CrBr3 in R-3, sheet, 1 layer
functional: r²SCAN+rVV10
largest spin moment on one atom: 3.043 μB

tetragonal Zr3GeO8 in I-42m, #121, neutral v_{Zr} (8-fold site), 24-atom supercell
functional: GGA-PBE
largest spin moment on one atom: 0.349 μB

wolframite-type nickel tungstate(001) surface, 9.8 Å thick film
functional: HSE06 hybrid DFT
largest spin moment on one atom: 1.725 μB

In6Al12CN17 in Cm
functional: GGA-PBEsol
largest spin moment on one atom: 0.286 μB

monoclinic MnZnBr4 in P2/m, #10
functional: rev-vdW-DF2
largest spin moment on one atom: 4.385 μB

La2FeAlO6 in R-3, neutral Fe-on-La antisite, 40-atom cell
functional: GGA-PBE
remark: not the ground state
largest spin moment on one atom: 3.804 μB

cubic double perovskite strontium nickel tungstate
functional: GGA-PBE
largest spin moment on one atom: 1.651 μB
expt.: Sr2NiWO6 (tetragonal B-site ordered double perovskite, I4/m): ordered moment = 1.9 μB (for Ni, 1.5 K, neutron powder diffraction)

rhombohedral Y2Ru3Co in R-3m, #166
functional: GGA-PBEsol
largest spin moment on one atom: 0.000 μB

O'3-sodium nickel oxide(100) surface, 10.1 Å thick film
functional: HSE06 hybrid DFT
largest spin moment on one atom: 0.922 μB

orthorhombic lithium manganese arsenate (LiMnAsO4) in Pnma, #62
functional: GGA-PBE
remark: not the ground state
largest spin moment on one atom: 4.137 μB

rhombohedral NiSnBr6 in R3, #146
functional: GGA-PBEsol
largest spin moment on one atom: 1.333 μB

cubic K2NaCoF6 in F-43m, #216
functional: PBE+U
largest spin moment on one atom: 3.235 μB

tetragonal Li2FeNiO4 in I-4m2, #119, neutral v_{Li} (site 1 of 2), 32-atom supercell
functional: r2SCAN meta-GGA
largest spin moment on one atom: 3.024 μB

rhombohedral YTiAl2O6 in R3, #146
functional: TASK
largest spin moment on one atom: 0.774 μB

triclinic Li2CuW2O8 in P-1, #2
functional: RPBE
largest spin moment on one atom: 0.613 μB
expt.: ordered moment = 0.65 μB (for Cu, 1.5 K, neutron powder diffraction)

wurtzite AlN in P63mc, neutral Al vacancy, under -1.5% of biaxial strain in the (0001) plane, 36-atom cell
functional: GGA-PBE
largest spin moment on one atom: 0.419 μB